| compound | space group | system | theory | remark | result | measured |
|---|---|---|---|---|---|---|
| KTi2H7 | Amm2 | - | r2SCAN | - | largest atomic moment 0.43 μB; magnetisation 0.00 T; lead of parallel spins over the best other order -12.9 meV per magnetic atom | - |
| CsRb2KS4 | C2 | - | r²SCAN+rVV10 | - | net magnetic moment 0.0 μB/atom | - |
| Sb7AsO12 | R3m | - | r2SCAN | - | volume 18 Å³/atom | - |
| Ca2FeIrO6 | P21/c | - | r2SCAN | - | largest atomic moment 3.75 μB; magnetisation 0.00 T; size of the spin polarisation at Fermi level 0.0 % | - |
| Co2TaSi | Fm-3m | - | r2SCAN | - | density 10.85 g/cm³; cohesive energy 5.87 eV/atom; states at Fermi level 0.261 per eV per atom | - |
| Li2CdGeSe4 | P-42m | - | HSEsol | - | computed least direct gap 1.90 eV; density 4.44 g/cm³; energy above competing phases 30 meV/atom | Li2CdGeSe4 (Pna21): band gap = 2.5 eV (powder, diffuse reflectance); Li2CdGeSe4 (orthorhombic): density = 4.357 g/cm³ (calculated from X-ray cell) |
| KPtAu | Cmcm | - | r2SCAN | - | net magnetic moment 0.0 μB/atom | - |
| maricite NaFePO4 | - | - | r2SCAN | - | largest atomic moment 3.36 μB; magnetisation 0.00 T; lead of parallel spins over the best other order -5 meV per magnetic atom | - |
| PtSBr | C2/m | - | HSE06 | - | computed least direct gap 2.31 eV | - |
| NaAgFeF6 | C2 | - | r²SCAN+U | the magnetic order is undecided | largest atomic moment 4.02 μB; magnetisation 0.00 T; lead of parallel spins over the best other order -0.4 meV per magnetic atom | - |
| LiTi3N | Pm-3m | - | PBE | - | density 3.86 g/cm³; energy above competing phases 186 meV/atom; cohesive energy 5.15 eV/atom; states at Fermi level 0.71 per eV per atom | - |
| Y2Co2H7 | C2/m | - | r2SCAN | - | density 5.25 g/cm³; cohesive energy 3.64 eV/atom; states at Fermi level 0.071 per eV per atom | - |
| ScNbNi2Si2 | Pmn21 | - | r2SCAN | - | density 6.18 g/cm³; energy above competing phases 18 meV/atom; cohesive energy 5.66 eV/atom; states at Fermi level 0.20 per eV per atom | - |
| vacancy-ordered double perovskite Cs2PdCl6 | - | - | PBE | - | volume 33 Å³/atom | - |
| MnRhSb | P4/nmm | - | PBE | - | density 8.74 g/cm³; energy above competing phases 121 meV/atom; cohesive energy 4.30 eV/atom; states at Fermi level 0.58 per eV per atom | - |
| Pd2O3 | Cmmm | - | PBE | - | shear modulus 48 GPa; Young's modulus 131 GPa | - |
| Rb2LiLuCl6 | Fm-3m | - | r²SCANh | - | net magnetic moment 0.0 μB/atom | - |
| Fe7P | Im-3m | double counting: fixed, kelvin: 1200 | PBEsol+DMFT at 1200 K with a fixed double counting | - | magnetic ions' share of the states at the poorer edge of the gap by DMFT, taken as 0 if there is no gap or a wide band sets it 0.0 % | - |
| Mn5Fe3As4 | P-42m | - | PBE | - | largest atomic moment 3.17 μB; magnetisation 0.00 T; size of the spin polarisation at Fermi level 0.0 %; lead of parallel spins over the best other order -71 meV per magnetic atom | - |
| FeF2 | I-42d | - | r²SCAN+U | - | formation energy -2.3 eV/atom | FeF2 (P42/mnm): formation enthalpy = -711.3 kJ/mol (298 K) |
| KFe4Pa3O12 | Amm2 | - | r²SCAN+U | - | density 6.52 g/cm³; energy above competing phases 39 meV/atom | - |
| B20 CoSi | P213 | - | LDA | - | formation energy -0.8 eV/atom | formation enthalpy = -100.4 kJ/mol, or -0.5203 eV/atom (298 K) |
| Rb2Tl2Al3F13 | P2/m | - | r²SCAN+rVV10 | - | volume 16 Å³/atom | - |
| Na2FeGaO4 | R-3m | - | r²SCAN+U | - | volume 10 Å³/atom | - |